DFT results

Task: estimate the PBEsol result for trigonal Cd2CaSb2 in P-3m1, #164 (at a pressure of 8 GPa).
Answer: cell volume per atom 24 Å³/atom
Experiment gives Cd2CaSb2 (P-3m1) at ambient pressure a volume of 28.44 Å³/atom (diffraction).